Calculated properties

Ba3ZrNb2O9 (Cmmm) by DFT-PBE → N(E) within ~0.4 eV of EF 0.209 states/eV per atom
orthorhombic PbAu2ZrSe4 (Imm2) by DFT-PBE → ΔEf -0.40 eV per atom
orthorhombic FePt2Cu (Pmmm), +1% strain applied along the [010] axis by EAM (force field) → average volume per atom 12.8 Å^3/atom
cubic barium zirconium oxide, +1.6% strain applied along the [111] axis by GW (G0W0@PBE) → theoretical bandgap 4.57 eV [experimental value: unstrained BaZrO3 (Pm-3m): band gap 5.02 eV (powder, diffuse reflectance)]